DFT results

TASK gives orthorhombic GaAlBaSe4 (space group Ama2) a harmonic mean of the directional hole effective masses of 0.828 m_0.

r2SCAN predicts that a (100) slab of tetragonal PtIr2 (space group I4/mmm) (6.8 Å film) has an average nearest-neighbor distance of 2.607 angstrom, a geometric slab thickness excluding atomic radii of 5.298 angstrom and a shortest interatomic distance of 2.580 angstrom.

r2SCAN+D3(BJ) predicts that Si_Hf[0] in hexagonal Mo3Hf2Si (space group P63/mmc) (36-atom cell, from the pure elements) has an E_form of 1.61 eV.

Measurements on bulk HgBr2 (Cmc21) find a band gap of 3.3 eV. HSE06+D3 predicts that a freestanding sheet of trigonal mercury dibromide (space group P-3m1) (3 layers) has a computed VBM–CBM gap of 2.85 eV.

HSE06 predicts that N_S in tetragonal Ti5S4 (space group I4/m) (1 in 12) has a DOS within ~0.4 eV of EF of 0.469 states/eV per atom.

r2SCAN+rVV10 predicts that a (110) slab of tetragonal NiPdPtMo (space group P4mm) (5.7 Å film) has a surface formation energy of 2.71 J m⁻².

PBEsol gives Mo_i[0] in orthorhombic Pt2MoSi3 (space group Pmc21) (24-atom cell, from the pure elements) an E_form of 4.34 eV.

r2SCAN+D3(BJ)-ATM gives a freestanding sheet of trigonal RuLi2Br6 (space group P-31m) (1 layer) a ΔEf of -1.12 eV atom⁻¹.

MACE-MPA-0 (machine-learned potential) gives the (001) surface of Hf2Ir (space group I4/mmm) (10.4 Å film) a surface formation energy of 1.75 J m⁻².

PBEsol predicts that Cd_Mo in D019 Co3Mo (space group P63/mmc) (1 in 6) has a DOS within ~0.4 eV of EF of 1.142 states/eV per atom, a total magnetic moment per cell of 0.000 μ_B and a maximum spin magnetic moment on a single atom of 0.000 μ_B.

r2SCAN gives LaAlSiO5 (space group C2/c) a ΔEf of -3.46 eV atom⁻¹.

r2SCAN+D3(BJ) gives 2H-niobium(IV) sulfide (space group P63/mmc) a DOS within ~0.4 eV of EF of 0.691 states/eV per atom.

r2SCAN gives a freestanding sheet of CoO8Cl2 a maximum spin magnetic moment on a single atom of 2.665 μ_B.

PBEsol predicts that the (110) surface of Mn2FeAs (space group F-43m) (4.0 Å film) has an average nearest-neighbor distance of 2.474 angstrom, a geometric slab thickness excluding atomic radii of 2.988 angstrom and a shortest interatomic distance of 2.440 angstrom.

r2SCAN gives cubic perovskite NbBaO3 (space group Pm-3m) a DOS within ~0.4 eV of EF of 0.254 states/eV per atom.

SCAN gives a (110) slab of tetragonal Sn2Pb3S3Se2 (space group I4mm) (11.8 Å film) an E_vac − E_VBM of 4.53 eV.

TM predicts that Pd substituting for Mo (6-fold site) in Mo3B2 (space group P4/mbm) (1 in 18) (remark: doubtful: it includes the strain energy of another functional's geometry) has a substitution energy E_sub of 1.79 eV.

r2SCAN predicts that Y2Cu4GaAl3 (space group P-4m2) has a DOS within ~0.4 eV of EF of 0.449 states/eV per atom.

HSE06 gives Sn_Ti in a sheet of ordered Hf0.25Zr0.25Ti0.5S2 (1 in 6) (remark: doubtful: it includes the strain energy of another functional's geometry) a substitution energy E_sub of 3.53 eV.

PBEsol gives Fe3Co6NiPd5 (space group Cm) a mean Ni–neighbor distance (12 nearest neighbors) of 2.571 angstrom and a mean Pd–neighbor distance (12 nearest neighbors) of 2.607 angstrom.

PBEsol gives Hf4Ti2SiGe3 (space group Cm) an atomic volume of 17.6 Å3/atom.

r2SCAN+D4 gives V_O[0] (4-fold site) in monoclinic InBi2O4F (space group C2/m) (24-atom cell) a computed largest eigenvalue gap in the neighborhood of the Fermi level of 1.529 eV and a computed energy separation between the highest filled and lowest empty states of 1.529 eV.

HSE06 gives the (101) surface of Hf4SnGe (space group P4/mcc) (6.3 Å film) a DOS within ~0.2 eV of EF of 0.450 states/eV per atom.

r2SCAN+rVV10+SOC gives P substituting for S (site 2 of 2) in Mo2S2SeTe (space group R3m) (25% P) a computed energy separation between the highest filled and lowest empty states of 0.000 eV.

GW (G₀W₀@HSE06) gives triclinic ordered Mg0.125Zn0.875S0.875Te0.125 (space group P1) a computed largest eigenvalue gap in the neighborhood of the Fermi level of 2.710 eV and a computed energy separation between the highest filled and lowest empty states of 2.710 eV.

PBEsol+D3(BJ) gives a (001) slab of tetragonal MgK2H4 (space group I4/mmm) (6.7 Å film) a surface formation energy of 0.33 J m⁻².

TPSS predicts that a freestanding sheet of discandium trisulfide has a computed largest eigenvalue gap in the neighborhood of the Fermi level of 2.129 eV and a computed energy separation between the highest filled and lowest empty states of 2.129 eV.

r2SCAN gives Ta_Hf[0] in a sheet of TaZrHfSe6 (36-atom cell) an E_vac − EF of 5.15 eV.

PET-OMat-S (machine-learned potential) gives LaYSeS (space group R3m) a bulk modulus K of 76 GPa.

r2SCAN gives a neutral Y vacancy in Y2AgCu4Ga3 (space group P-4m2) (30-atom cell) a DOS within ~0.4 eV of EF of 0.486 states/eV per atom.

optB88-vdW predicts that tetragonal Ag2TeI4 (space group I4/m) (remark: doubtful: it includes the strain energy of another functional's geometry) has a ΔEf of -0.40 eV atom⁻¹.

HSE06 predicts that V_Au[0] in tetragonal BiAu4Pd3 (space group I4/mmm) (32-atom cell) has a DOS within ~0.4 eV of EF of 0.342 states/eV per atom.